Computed values

Crystal  Space group  Case  Method  Remark  Result  observed
Al3 O7 Ta1  C2221, no. 20  -  MACE-MPA-0 (machine-learned potential)  -  lowest optical-branch frequency at the BZ center (negative for an imaginary mode) -251.8 cm⁻¹  -
Cd2 Mg1 S6 Zn3  P3m1, no. 156  -  DFT (PBEsol)  -  electron effective mass 0.16 m0  -
Mg4Sc4ZnNi  Cmmm  -  hybrid DFT (HSE06)  -  calculated band gap Eg 0.00 eV  -
Li2SiTeO6  R3  -  hybrid DFT (HSE06)  doubtful: it includes the strain energy of another functional's geometry  ΔHf -1.93 eV per atom  -
Al3 As3 B1 Sb1  P3m1, no. 156  -  MACE-MPA-0 (machine-learned potential)  -  incompressibility 73 GPa  -
Mg1 Sc1 Zr2  Pmm2, no. 25  -  DFT (PBEsol)  -  lowest optical-branch frequency at the BZ center (negative for an imaginary mode) 106.1 cm⁻¹; electron-phonon coupling parameter 0.525; electronic MFP λe (T = 300 K) 2.909 nm  -
SrZn2AlGe  Fmm2  -  DFT (r2SCAN)  -  unit cell dimension a 6.101 angstrom; lattice constant b 6.106 angstrom; c 10.92 angstrom; D_calc 5.191 g/cm³; mean nearest-neighbor separation 2.712 angstrom; average distance from Al to its 5 nearest neighbors 2.579 angstrom  -
C2 Nb3 Si2 V1  Pm, no. 6  -  DFT (r2SCAN)  -  D_calc 6.362 g/cm³; mean nearest-neighbor separation 2.210 angstrom; unit cell dimension a 5.398 angstrom; lattice constant b 3.162 angstrom; c 6.476 angstrom; β (conventional cell) 104.5 deg  -
Co1 Fe1 Mo1 Si1  F-43m, no. 216  -  PET-OMat-S (machine-learned potential)  -  incompressibility 233 GPa  -
B2 Ca1 O4  Cccm, no. 66  -  DFT-LDA  -  volume 9.3 Å3/atom  B2 Ca1 O4 (Pccn): volume 10.35 Å³/atom (diffraction)
Au3 Cu1  I4/mmm, no. 139  (100) plane strained biaxially by +2.4%, remaining dimensions unchanged  PET-OMAD-S (machine-learned potential)  -  lowest optical-branch frequency at the BZ center (negative for an imaginary mode) 66.87 cm⁻¹  -
Zr4PdPt3Ge4  P-43m  -  OFR2  -  ΔHf -1.01 eV per atom  -
Au1 Ge2 P4 Si1  Fmm2, no. 42  -  hybrid DFT (HSE06)  doubtful: it includes the strain energy of another functional's geometry  ΔHf -0.02 eV per atom  -
Al2 Ga1 In3 Sb6  P-4m2, no. 115  -  DFT (r2SCAN)  without LO-TO splitting  top zone-centre optical mode 319 cm⁻¹  -
Cd1 Cu2 O4 Si1  C2/m, no. 12  lattice parameters set to Cu2ZnSiO4 values  DFT (r2SCAN)  -  low-frequency dielectric constant 9.6  -
Br6 Cs1 Li1 Rb1 Rh1  P3m1, no. 156  biaxially strained by -1.5% in the (11-20) plane  AM05  -  energy difference ΔE with respect to the unstrained lattice 1.058 meV atom⁻¹; half-trace of the in-plane stress tensor (compression negative) -0.375 GPa  -
Be4Se3O  P-43m  +2% uniaxial strain along [110], other dimensions held  DFT (r2SCAN)  without LO-TO splitting  top zone-centre optical mode 650 cm⁻¹  -
C4 Nb2 Ta1 W1  P3m1, no. 156  -  r²SCAN+SOC  -  volume 11.2 Å3/atom  -
Co1 Mg4 Ni1 O6  C2/m, no. 12  -  DFT (PBEsol)  -  incompressibility 175 GPa  -
In1 S1  Pnnm, no. 58  -  TASK  doubtful: the result may owe much to the strain of another method's geometry  calculated band gap Eg 2.36 eV  band gap 1.9 eV (single crystal, 300 K, optical measurements)
K1 Lu1 O2  P63/mmc, no. 194  -  r²SCAN+D3(BJ)-ATM  -  volume 15.1 Å3/atom  -
Nb1 Ru1 Si1  P-6m2, no. 187  lattice parameters set to NbRuGe values  PET-OMAD-S (machine-learned potential)  without LO-TO splitting  top zone-centre optical mode 327 cm⁻¹  -
Co2 P2 Y1  I4/mmm, no. 139  -  DFT (PBEsol)  -  lowest optical-branch frequency at the BZ center (negative for an imaginary mode) 175.8 cm⁻¹  -
C1 Ga1 O1 Sc1  P63mc, no. 186  lattice parameters set to ScAlCO values  hybrid DFT (HSE06)  -  calculated direct band gap 3.463 eV  -